First-principles data

[HSE06] BiI6Li2Na (R3), under biaxial strain of +3% in the (0001) plane: calculated E_gap = 3.4 eV
[r2SCAN] AsGaInN (Pmc21): enthalpy of formation = -0.3 eV per atom
[SOGGA11] Ta3Cu2 (I4/mmm), at 4 GPa: volume = 16 Å3/atom
[optB88-vdW] Cl4Cs2F2Ge (I4/mmm): calculated E_gap = 2.1 eV
[PBEsol] Al2PSb (R3m), under biaxial strain of -3% in the (10-10) plane (remark: without LO-TO splitting): highest Γ-point phonon frequency = 437 cm-1
[HSE12] Mn2Fe4AlIn5 (I4/mmm) (remark: doubtful: it relaxed to a cell whose proportions differ from the given one's by over 8%): mean density of states in a window of roughly ±0.4 eV centred on EF = 0.216 states/eV per atom, spin polarisation of the electronic states near the Fermi level = 24.05 %, max. atomic spin moment ms = 4.483 Bohr magnetons
[HSEsol] In2Mg6N (Fm-3m): calculated E_gap = 0.0 eV
[PBEsol] CCaNi (P42/mmc): lowest zone-center optical phonon frequency (negative if imaginary) = 101.3 cm-1
[r2SCAN+D3(BJ)-ATM] zinc-blende boron monophosphide (F-43m), -1% strain applied along the [110] axis: volume = 11 Å3/atom [observed: unstrained BP (F-43m): volume = 11.68 Å³/atom (diffraction)]
[HSE06] chalcopyrite silver indium diselenide (I-42d): calculated lowest direct band-gap energy E_dir = 0.927 eV [observed: band gap = 1.2 eV (chalcopyrite, 298 K)]
[MS-PBEl] Pb3Si5 (R3m): enthalpy of formation = 0.5 eV per atom
[SevenNet-l3i5+D3(BJ) (machine-learned potential)] H2Sb2ZrO6 (P-3m1): enthalpy of formation = -1.3 eV per atom
[r2SCAN] CuPt-ordered AlAs2Ga (R3m), pressurized to 1 GPa (remark: without LO-TO splitting): highest Γ-point phonon frequency = 369 cm-1
[WC] Mg2Cd2SSe3 (P3m1): volume = 26 Å3/atom
[PBEsol] lead niobate (C2/m): volume = 15 Å3/atom [observed: PbNb2O6 (R3m): volume = 13.62 Å³/atom (diffraction)]
[PET-MAD-S 1.6 (machine-learned potential)] W3GeSi2 (P4/mmm): enthalpy of formation = 0.2 eV per atom
[r2SCAN+SOC] Cu2Hf (P6/mmm): mean density of states in a window of roughly ±0.2 eV centred on EF = 0.462 states/eV per atom, average Fermi velocity = 4.667 10⁵ m/s
[PET-OMat-S (machine-learned potential)] marcasite FeS2 (Pnnm): volume = 14 Å3/atom [observed: volume = 13.61 Å³/atom (diffraction)]
[PET-MAD-S 1.6 (machine-learned potential)] Al4AsSb3 (P-4m2), +1% strain applied along the [100] axis: elastic strain energy = 0.661 meV atom⁻¹, uniaxial stress (tension positive) = 0.777 GPa
[MS1] KZnP (P-6m2): volume = 25 Å3/atom [observed: KZnP (P63/mmc): volume = 24.48 Å³/atom (diffraction)]
[PBEsol] Ti3Cu4 (I4/mmm), +1% uniaxial strain along [001], other dimensions held: mean density of states in a window of roughly ±0.2 eV centred on EF = 0.535 states/eV per atom, spin polarisation of the electronic states near the Fermi level = 2.89 %, max. atomic spin moment ms = 0.262 Bohr magnetons, elastic strain energy = 0.978 meV atom⁻¹, uniaxial stress (tension positive) = 2.215 GPa [observed: unstrained Ti3Cu4 (I4/mmm): ordered moment = 0.17 μB (single crystal, for Ti, 5 K, single-crystal neutron diffraction)]
[PBEsol] Br4CsKPd (I-4m2): bulk modulus B0 = 10 GPa
[PET-OMat-S (machine-learned potential)] PdNi2Al (P4/mmm), -0.5% uniaxial strain along [001]: elastic strain energy = 0.119 meV atom⁻¹, uniaxial stress (tension positive) = -0.615 GPa
[r2SCAN] PtAg5 (P-62m): a = 4.978 angstrom, cell parameter along the c axis = 4.720 angstrom, mass density = 12.04 g/cc, mean nearest-neighbor separation = 2.848 angstrom, closest interatomic contact involving platinum = 2.868 angstrom